Computed values

With r²SCAN+U, we obtain for Pu2Br3F2 (space group C2/m) a volume of 26.4 Å³ per atom.
Calculations on MnRh4ZnGa2 (space group P4/mmm) with r2SCAN yield a volume of 13.5 Å³ per atom.
With r2SCAN, we obtain for Ag4Au5 (space group I4/mmm) a volume of 17.4 Å³ per atom.
With r²SCAN+rVV10, we obtain for C8H8BrNO2 (space group P2_1/c) a volume of 10.3 Å³ per atom.
Calculations on NiPd4 (space group R-3m) with r2SCAN yield a volume of 14.3 Å³ per atom.
With r2SCAN, we obtain for Nb2MoRh9 (space group P4/mmm) a volume of 14.3 Å³ per atom.
Calculations on K3Zn2HF6 (space group I4/mmm) with r2SCAN yield a volume of 14.2 Å³ per atom.
With r2SCAN, we obtain for Ti3FeAl3Ge2 (space group P-62m) a volume of 15.2 Å³ per atom.
With r2SCAN, we obtain for ZrCuIn2 (space group P4/mmm) a volume of 19.4 Å³ per atom.
Calculations on Fr2MgH4 (space group I4/mmm) with r2SCAN yield a volume of 20.6 Å³ per atom.
Calculations on Ba2ScZn3Sn4 (space group P-4m2) with r2SCAN yield a volume of 26.9 Å³ per atom.
Calculations on PdSeS (space group P3m1) with r²SCAN+rVV10 yield a volume of 18.5 Å³ per atom.
Calculations on Ba2CuZnSb2F14 (space group C2/c) with r2SCAN yield a volume of 15.2 Å³ per atom.
Calculations on HfPtZn2 (space group Cmcm) with r2SCAN yield a volume of 16.3 Å³ per atom.
Measurements on C6H2F4 (P21/c) find a volume of 11.81 Å³/atom (173 K, diffraction). Calculations on C6H2F4 (space group P21/c) with r²SCAN+rVV10 yield a volume of 10.6 Å³ per atom.
In experiments on BaLu2Te4 (Pnma), the volume is 33.78 Å³/atom (293 K, diffraction). With r²SCAN+rVV10, we obtain for BaLu2Te4 (space group Pnma) a volume of 33.9 Å³ per atom.